TaSe2, sheet | PBE | density of states within about 0.2 eV of the Fermi level 0.795 states/eV per atom
Tl₂Ga₂SeTe₃ (Cmcm) | revPBE | calculated band gap 0.6 eV
C, two-dimensional crystal, biaxially strained in plane by -0.8% | AM05 | energy relative to the unstrained cell 4.503 meV/atom | mean in-plane stress, positive in tension -3.429 N/m
RuFe₂Pt (P4/mmm) | SCAN (remark: not the ground state) | density of states within about 0.2 eV of the Fermi level 0.973 states/eV per atom | spin polarisation near the Fermi level -54.77 % | largest spin moment on one atom 3.364 μB
MgAgAl2 (P-6m2), at 6 GPa | MS2 | density of states within about 0.2 eV of the Fermi level 0.423 states/eV per atom | mean Fermi velocity 9.698 10⁵ m/s
Co₂Cu (I4/mmm) | PBE | density of states within about 0.2 eV of the Fermi level 0.943 states/eV per atom | mean Fermi velocity 3.419 10⁵ m/s | spin polarisation near the Fermi level -67.41 % | largest spin moment on one atom 1.587 μB | Drude plasma energy (mean over directions) 6.419 eV | Drude plasma energy (in the basal plane) 6.662 eV
HfZrN2 (P4/mmm) | PBE (remark: doubtful) | mean Fermi velocity 10.13 10⁵ m/s
InGa₂AlSb₄ (R3m) | r²SCAN | lattice constant a 4.420 Å | lattice constant c 43.34 Å | density 5.220 g/cm³ | mean distance to the nearest neighbour 2.679 Å | shortest distance from Ga to its first shell of neighbours 2.650 Å | longest distance from Ga to its first shell of neighbours 2.692 Å
TaIrO₄ (P2₁/c), under 15 GPa | HSE06@PBE | calculated band gap 1.7 eV
Si₂GeO₆ (C2), +3.6% (001) biaxial strain | PBEsol (remark: doubtful) | hole mass (harmonic mean over directions) 3.184 m_e
CaSrNb₂O₆ (P4/mmm) | PBEsol (remark: without LO-TO splitting) | highest zone-center phonon 686 cm⁻¹
zuktamrurite (FeP₂) | PBEsol | volume 12 Å³ per atom
LaInN₂ (P4/mmm) | PBEsol+D3 | volume 15 Å³ per atom
AgNbO3 (R3c) | rSCAN | calculated band gap 2.2 eV; vs lab value: AgNbO3 (Pbcm): optical gap = 2.8 eV (roughly, at an unstated temperature, by optical absorption, on a polycrystal)
B1 SiC | PBEsol | formation energy 0.4 eV per atom; vs lab value: SiC (cubic, beta, F-43m): formation enthalpy = -65.3 kJ/mol, or -0.338 eV/atom (298.15 K)
Ti₃GeO₈ (P2/m) | PBE | elastic Debye temperature 751.7 K